Simulation summary

Formula; Symmetry; System; Functional; Remark; Result; measured
ε-InSe; P-6m2; Re substituting for In (site 1 of 2), 6.25% Re; vdW-DF-cx; doubtful; "calculated largest energy gap near the Fermi level 0.324 eV; calculated HOMO-LUMO energy gap ΔE_HL 0.028 eV"; undoped InSe (P-6m2): band gap 1.31 eV (4 K, near-band-edge photoluminescence peak)
Sn4Cu2Ag; -; thin (10-11)-oriented layer, thickness ≈ 7 Å, indices referred to the ordered cell, Bi substituted for the outermost Sn; DFT (LDA); -; E_vac − E_F 4.3 eV; -
Cd2Cu2Ba2S5; C2/m; Ni on the Cu site (NiCu), 1 in every 6 substituted; DFT-r2SCAN; -; "lattice parameter along the a axis 14.74 Å; lattice parameter b 4.106 Å; lattice constant c 9.163 Å; average nearest-neighbor distance at the 3-coordinate dopant site 2.250 Å; ΔV_atom/V_atom -0.320 %"; -
(110)-oriented AlRh2Mg surface; P4/mmm; thickness t = 10.6 Å; WC; -; E_vac − E_F 4.3 eV; -
Heusler AlPd2Sc; -; -; mBEEF; doubtful: it includes the strain energy of another functional's geometry; formation enthalpy -1.1 eV/atom; -
Ti2ZrN3; I4/mmm; neutral N vacancy (VN) (next to 2 Ti and 4 Zr), 30-site supercell; DFT-r2SCAN; -; "mean radial displacement of the defect's first coordination shell (positive outward) 0.027 Å; maximum atomic displacement in the host lattice 0.056 Å"; -
Mg4Pd5Bi4; R3m; -; rev-vdW-DF2; -; electronic DOS in a window of about ±0.4 eV centered on the Fermi energy 0.347 states/eV per atom; -
Pd2MnO6; P-31m; atomically thin sheet, N = 2 layers; HSE12; -; m_e* 0.82 mₑ; -
WPd2; Immm; (100) surface, 6.9 Å film; DFT-HSE06; -; calculated band gap E_g 0.0 eV; -
BiPdS; P2_13; neutral Pd-on-S antisite defect (PdS), 24-site supercell; DFT-PBEsol; -; electronic DOS in a window of about ±0.4 eV centered on the Fermi energy 0.416 states/eV per atom; -
(110)-oriented AlCo2Si surface; Fm-3m; thickness t = 7.9 Å; DFT (LDA); -; E_vac − E_F 5.1 eV; -
PbSn3ZnNi2; Cm; -; MACE-MPA-0 (machine-learned potential); -; "transverse elastic wave velocity in the polycrystal 1.847 km s⁻¹; θ_D from elastic constants 223.2 K"; -
W2Nb2S5Se3; Cm; neutral S vacancy (VS) (site 5 of 5), 24-site supercell; MS-PBEl; -; electronic DOS in a window of about ±0.4 eV centered on the Fermi energy 0.208 states/eV per atom; -
Pb4BaS5; Immm; -; DFT-r2SCAN; -; formation enthalpy -1.0 eV/atom; -
Ga7P4Sb3; Cm; Si on the Sb site (SiSb) (site 1 of 3), 1 in every 9 substituted; OFR2; doubtful: it includes the strain energy of another functional's geometry; ΔE_sub 0.1 eV; -
SnGe3Si; P1; neutral Ge vacancy (VGe) (next to 4 Sn), 30-site supercell; AM05; -; electronic DOS in a window of about ±0.4 eV centered on the Fermi energy 0.222 states/eV per atom; -
Mo2VS4; P-1; Ti on the vanadium site (Ti_V), 1 in every 4 substituted; DFT-HSE06; doubtful: the cells may differ in a second way, such as a distortion that only some of them made, so their differences needn't come from the stated change; electronic DOS in a window of about ±0.4 eV centered on the Fermi energy 0.014 states/eV per atom; -
ZnZr6N; P-1; Hf on the Zr site (HfZr) (13-fold site), 1 in every 18 substituted; DFT-PBEsol; -; ΔE_sub 0.0 eV; -
BaGe2; P4_332; -; PET-OMAD-S (machine-learned potential); -; formation enthalpy -0.5 eV/atom; -
(101)-oriented ZnAgY4 surface; P4/mmm; thickness t = 10.2 Å; HISS; -; electronic DOS in a window of about ±0.2 eV centered on the Fermi energy 0.927 states/eV per atom; -
Fe13Ge3; Pm-3m; Pd on the Ge site (PdGe), 1 in every 6 substituted; r²SCAN+rVV10; doubtful: it includes the strain energy of another functional's geometry; ΔE_sub 0.3 eV; -
RuBr3; P6_3/mcm; neutral Br vacancy (VBr), 24-site supercell; rev-vdW-DF2; -; electronic DOS in a window of about ±0.4 eV centered on the Fermi energy 0.780 states/eV per atom; -
Pb2SnSe3; Cmmm; (100) surface, 9.1 Å film; DFT-HSE06; -; ionization potential 4.3 eV; -
Al2W3NbTa2; C2; -; DFT-r2SCAN; -; average volume per atom 16 A^3/atom; -